Simulation summary

With DFT-PBEsol, we obtain for ordered WSi1.5Ge0.5 in Amm2 a mean atomic volume of 14 Å^3/atom.

Calculations on Co3TlN in Pm-3m (spins ferromagnetic) with DFT-PBE yield an a-axis lattice constant of 3.880 angstrom, a theoretical density of 11.23 g cm⁻³ and a ⟨dNN⟩ of 2.101 angstrom.

Calculations on ordered Ge0.5Sn0.5Se0.5Te0.5 in P-6m2 with rev-vdW-DF2 yield an E_form of -0.1 eV per atom.

With MACE-MPA-0 (machine-learned potential), we obtain for TiRuO4 in P2_1/c a GH of 97.76 GPa and an isotropic Young's modulus in the Voigt–Reuss–Hill (VRH) scheme of 259.0 GPa.

Calculations on ordered Mg0.25Cd0.75Te in P3m1 (+1% axial strain in the [11-20] direction) with DFT-PBE yield an a-axis lattice constant of 4.643 angstrom, a length of lattice vector c of 15.16 angstrom, a theoretical density of 5.078 g cm⁻³, a ⟨dNN⟩ of 2.842 angstrom, a minimum distance from Cd to its nearest neighbors of 2.851 angstrom and a longest Cd–neighbour distance in the first coordination sphere of 2.862 angstrom.

With PBE+U, we obtain for Cu2BiMn3O8 in P31c a magnetization M of 0.7 μ_B/atom.

With DFT-PBE, we obtain for zinc silicon nitride in R3m (remark: without LO-TO splitting) an ω_max(Γ) of 985 cm^-1.

With DFT (LDA), we obtain for CrTaO2S2 in Cmmm (remark: doubtful: it includes the strain energy of another functional's geometry) an E_form of -1.7 eV per atom.

Calculations on CuGeO2 in P4/nmm with DFT (LDA) yield a mean atomic volume of 13 Å^3/atom.

With PBE0, we obtain for ordered Si0.5Sn0.5 in Cm (biaxial ε∥ = +1%, (001) plane) a calculated minimum direct band gap of 1.169 eV.

With GW (G0W0 from PBE), we obtain for SiGe in R3m (-0.5% biaxial strain in the (0001) plane) a calculated Eg of 0.9 eV. In the lab, Si0.5Ge0.5 (alloy, amorphous) shows an optical gap of 1.45 eV (film, hydrogenated a-Si,Ge:H, about 50 at.% Ge, glow discharge, Tauc plot).

With MACE-MPA-0 (machine-learned potential), we obtain for Ca2ZrSnO6 in P4/mmm a GH of 78.70 GPa, an isotropic Young's modulus in the Voigt–Reuss–Hill (VRH) scheme of 201.7 GPa, an elastic stiffness constant C11 of 258.9 GPa, an elastic stiffness constant C12 of 132.2 GPa, an elastic stiffness constant C13 of 76.22 GPa and an elastic stiffness constant C33 of 298.9 GPa.

With DFT-r2SCAN, we obtain for rock-salt indium mononitride in Fm-3m a mean atomic volume of 13 Å^3/atom. Measurements on InN (P63mc) find a volume of 15.39 Å³/atom (diffraction).

With GLLB-SC, we obtain for boron nitride in P-6m2 (ε_biax = +3% in the (0001) plane, all other strains zero) (remark: doubtful: the k-points may have missed a band edge, or a crossing of bands) a conduction-band effective mass of 0.90 m₀.

With DFT-PBEsol, we obtain for Sc2InN3 in P-3m1 an a-axis lattice constant of 3.218 angstrom, a length of lattice vector c of 7.769 angstrom, a theoretical density of 5.880 g cm⁻³ and a ⟨dNN⟩ of 2.246 angstrom.

Calculations on Pb3ZrTi2O9 in Pm with SevenNet-l3i5+D3(BJ) (machine-learned potential) yield an E_form of -2.4 eV per atom.

With HSE06@PBE, we obtain for Cd2HgTe3 in I-4m2 (ε_biax = -2.4% in the (001) plane, all other strains zero) (remark: doubtful: the k-mesh, or the interpolation on it, may be too coarse) a calculated minimum direct band gap of 1.064 eV.

Calculations on InGa2PAs2 in I-4m2 with DFT (LDA) yield a B0 of 72 GPa.

Calculations on LiCuO2 in C2/m (P = 5 GPa) with optB88-vdW (remark: without LO-TO splitting) yield an ω_max(Γ) of 625 cm^-1.

Calculations on ordered Ta0.5Nb0.5Si0.5Ge0.5 in Pmm2 (P = 1.5 GPa) with DFT-PBE yield a mean density of states in a window of roughly ±0.2 eV centred on EF of 0.369 states/eV per atom.

Calculations on HfZrTiO6 in Imm2 with DFT-PBEsol (remark: doubtful) yield a direction-averaged hole mass mh (harmonic mean) of 0.662 m₀.

With DFT-PBEsol, we obtain for a two-dimensional (2D) nanosheet of ordered In0.5Ga0.5S (fixed InGaSe2 cell) a conduction-band effective mass of 0.20 m₀.

With DFT-r2SCAN, we obtain for NaMnBi in P4/nmm (biaxial ε∥ = -1.5%, (110) plane) (remark: doubtful) a minimum distance from Na to its nearest neighbors of 3.238 angstrom and a longest Na–neighbour distance in the first coordination sphere of 3.413 angstrom.

With PET-OMAD-S (machine-learned potential), we obtain for AgCu2Al3O6 in C2/m a mean atomic volume of 10 Å^3/atom.

With MACE-MPA-0 (machine-learned potential), we obtain for ordered SrHf0.5Ti0.5O3 in Amm2 a mean atomic volume of 13 Å^3/atom.

Calculations on LiBeBi in P6_3/mmc with PET-MAD-S 1.6 (machine-learned potential) (remark: without LO-TO splitting) yield an ω_max(Γ) of 491 cm^-1.

With DFT-PBEsol, we obtain for YGaAl2N4 in P-42m (-0.5% axial strain in the [001] direction) a mean strain normal to the load axis of 0.200 %.

Calculations on AuCu2 in P-3m1 with DFT-PBEsol yield a mean density of states in a window of roughly ±0.2 eV centred on EF of 0.281 states/eV per atom and a mean carrier speed at the Fermi energy of 11.06 10⁵ m/s.

With DFT (LDA), we obtain for Fe3Co3Mg2C2 in P4mm (+1% axial strain in the [110] direction) a calculated Eg of 0.0 eV.

With DFT-PBEsol, we obtain for ordered InP0.25As0.75 in R3m (P = 4 GPa) a ΔV/V of -5.858 %.

With DFT-PBEsol, we obtain for NbMo4 in R-3m a mean density of states in a window of roughly ±0.2 eV centred on EF of 0.842 states/eV per atom.

Calculations on PtNiGeSi in Pmc21 (-0.5% biaxial strain in the (001) plane) with PET-OMat-S (machine-learned potential) yield a mean atomic volume of 14 Å^3/atom.